Calculations on Al2InAgTe4 [I-4, #82] with SG4 yield a V/N of 28.5 Å^3/atom.
With PBEsol, we obtain for bct Sn [I4/mmm, #139] a V/N of 26.3 Å^3/atom. Experimentally, it has a volume of 29.51 Å³/atom (diffraction).
Calculations on Ag2HgSiSe3Te [Cm] (-0.75% biaxial strain in the (010) plane) with r2SCAN yield a V/N of 27.0 Å^3/atom.
Calculations on CdZnFr2As2 [P-6m2, #187] ((0001) plane strained biaxially by +1%) with r²SCAN+D4+SOC yield a V/N of 34.2 Å^3/atom.
With PBEsol, we obtain for Re2SiGe [P2_1, #4] a V/N of 14.0 Å^3/atom.
Calculations on NiGeO2 [P4/nmm, #129] with rev-vdW-DF2 yield a V/N of 12.7 Å^3/atom.
Calculations on Ni5Ge [C2/m, #12] ((100) plane strained biaxially by +2%) with r2SCAN yield a V/N of 11.1 Å^3/atom.
Calculations on Al3PdY4 [Pmm2, #25] with PBEsol yield a V/N of 23.4 Å^3/atom.
With rigid-ion Morse (force field), we obtain for TiNiO3 [Pnma, #62] a V/N of 10.0 Å^3/atom. Experiment gives TiNiO3 (R-3) a volume of 10.11 Å³/atom (diffraction).
With MACE-MPA-0 (machine-learned potential), we obtain for TaGe [P6_3/mmc, #194] a V/N of 21.8 Å^3/atom.
With MS0, we obtain for MoV7 [P4/mmm, #123] a V/N of 13.6 Å^3/atom.
Calculations on NbLu3O7 [Pnma, #62] with SOGGA11 yield a V/N of 13.1 Å^3/atom.
With AM05, we obtain for tetragonal TiSrO3 [I4/mcm, #140] a V/N of 11.9 Å^3/atom. When TiSrO3 (I4/mcm) is measured, the volume is 11.84 Å³/atom (diffraction).
With HSE06, we obtain for TaRb3CO8 [Cm, #8] a V/N of 18.0 Å^3/atom.
Calculations on Co5Rh [P-62m, #189] with PBEsol yield a V/N of 11.0 Å^3/atom.
Calculations on C12H16Cl2AuN4O2 [P-1, #2] (external pressure of 8 GPa) with rVV10 yield a V/N of 7.9 Å^3/atom.